Simulation summary

We ran r²SCAN on Pb3 S2 Sn3 Te4 [Pm] (remark: doubtful: it includes the strain energy of another functional's geometry) and found that its formation enthalpy is -0.40 eV atom⁻¹.

When C7BrF4N [Pna21] (at 2 GPa) is calculated with r2SCAN+D3(BJ)+SOC, the hole effective mass (harmonic mean over directions) is 2.083 mₑ.

We ran PET-OMAD-S (machine-learned potential) on B1 Ga2 In3 Sb6 [P3m1] and found that its formation enthalpy is 0.12 eV atom⁻¹.

When S3 Sn1 Th1 [P2_1/m] is calculated with GGA-PBEsol, the hole effective mass (harmonic mean over directions) is 0.951 mₑ, the polycrystalline shear modulus in the Voigt-Reuss-Hill approximation is 31.14 GPa, the VRH Young's modulus is 78.74 GPa, the νH is 0.264 and the longitudinal sound velocity vl (polycrystalline) is 3.969 km s⁻¹.

When KVSe2O8 [C2/m] (on the lattice of KVS2O8) is calculated with LDA+U+SOC, the computed band-gap energy is 1.45 eV.

We ran GGA-PBEsol on Au1 Ba4 Co1 [C2/m] and found that its formation enthalpy is -0.05 eV atom⁻¹.

Experimentally, CeN (Fm-3m) has a volume of 15.73 Å³/atom (diffraction). We ran GGA-PBEsol on rocksalt CeN and found that its V/N is 15.5 A^3/atom.

When Al1 Ga1 Se4 Zn1 [I-4] is calculated with MACE-MPA-0 (machine-learned potential), the V/N is 25.2 A^3/atom.